Calculated properties

When Ti3MoN2 (C2, #5) is calculated with GGA-PBEsol, the near-Fermi-level density of states (DOS, window half-width ≈ 0.4 eV) is 0.658 states/eV per atom.

When PbCdSe2 (Pmn21, #31) is calculated with GGA-PBEsol (remark: doubtful: it includes the strain energy of another functional's geometry), the ΔHf is -0.45 eV atom⁻¹.

When Mn3NiN (P4/mmm) is calculated with GGA-PBE, the cell volume per atom is 10.8 Å³ per atom. Measurements on Mn3NiN (Pm-3m) find a volume of 11.74 Å³/atom (diffraction).

When VCo2Ge (Fm-3m) (at 8 GPa) is calculated with r2SCAN meta-GGA, the magnetic moment per atom is 0.75 Bohr magnetons per atom.